DFT results

YScO3 [Ibca] / r2SCAN / incompressibility: 162 GPa
Pb31FeSe32 [Fmm2] / r2SCAN+rVV10 / incompressibility: 51 GPa
α′-Ag3In [Pm-3m] / r2SCAN / incompressibility: 92 GPa
Ca1 Ge1 O4 Zn1 [#62] / r2SCAN+U / incompressibility: 110 GPa
Er1 Ge1 Ni1 Si2 [#65] / r2SCAN / incompressibility: 124 GPa
Se5 Sn2 [#1] / r2SCAN+rVV10 / incompressibility: 29 GPa
Nb1 Se1 Ta1 [#129] / r2SCAN / incompressibility: 64 GPa
TbGeBi [Cmcm] / r2SCAN+rVV10 / incompressibility: 71 GPa
Ge1 Te4 Tl2 Zn1 [#121] / r2SCAN+rVV10 / incompressibility: 29 GPa
Al1 C1 Cr1 V1 [#164] / r2SCAN / incompressibility: 162 GPa [experimental value: Al1 C1 Cr1 V1 (MAX 211, P63/mmc): bulk modulus 219 GPa (anvil cell compression)]
Co2 Ga3 Sc1 [#191] / PBEsol / incompressibility: 141 GPa
orthorhombic ZnSb [#61] / r2SCAN / incompressibility: 55 GPa [experimental value: bulk modulus 54.75 GPa (single crystal, 300 K, Hill average of ultrasonic elastic constants)]
Bi1 Ge1 Pd5 [#123] / r2SCAN / incompressibility: 146 GPa
Ba2 La3 Nb1 O15 Ti3 [#158] / r2SCAN / incompressibility: 133 GPa
Ba2 Hf1 Li2 S5 [#12] / r2SCAN / incompressibility: 46 GPa
O9 Sc2 Se3 [#176] / r2SCAN / incompressibility: 20 GPa
As1 Pd8 Sn2 [#123] / LDA / incompressibility: 193 GPa
O7 Pb3 Ti2 [#36] / r2SCAN+rVV10 / incompressibility: 79 GPa
Al5 Ir6 Mg1 [#71] / r2SCAN / incompressibility: 237 GPa
Ba1 Ga3 Ir1 [#107] / r2SCAN+rVV10 / incompressibility: 70 GPa
ordered Mg0.5Zn0.5SiAs2 [#82] / r2SCAN / incompressibility: 71 GPa
B2 Ga1 Ir5 Mg2 [#127] / r2SCAN / incompressibility: 237 GPa
Au7 Hg1 [#225] / PBEsol / incompressibility: 161 GPa
Na2NpO4 [Pbca] / r2SCAN+U / incompressibility: 62 GPa